DFT results

We ran DFT (PBE) on Mg1 Mn2 Se4 (Fd-3m, cubic) and found that its largest local spin magnetic moment μ<sub>spin</sub> is 2.165 μB.
We ran DFT (PBEsol) on Fe1 Li2 P2 S6 (P312, trigonal) (+1.5% biaxial strain in the (0001) plane) and found that its largest local spin magnetic moment μ<sub>spin</sub> is 3.235 μB, its strain-induced change in total energy is 3.176 meV per atom and its avg. in-plane stress (+ = tension) is 1.949 GPa.
We ran DFT (PBE) on V3Al2C (P4132) and found that its largest local spin magnetic moment μ<sub>spin</sub> is 0.000 μB.
In the lab, Nd2 O3 (P-3m1) shows an ordered moment of 1.87 μB (trigonal A-type, ceramic, for Nd, 0.28 K, neutron powder diffraction). We ran DFT (PBE) on Nd2 O3 (P-3m1, trigonal) and found that its largest local spin magnetic moment μ<sub>spin</sub> is 2.975 μB.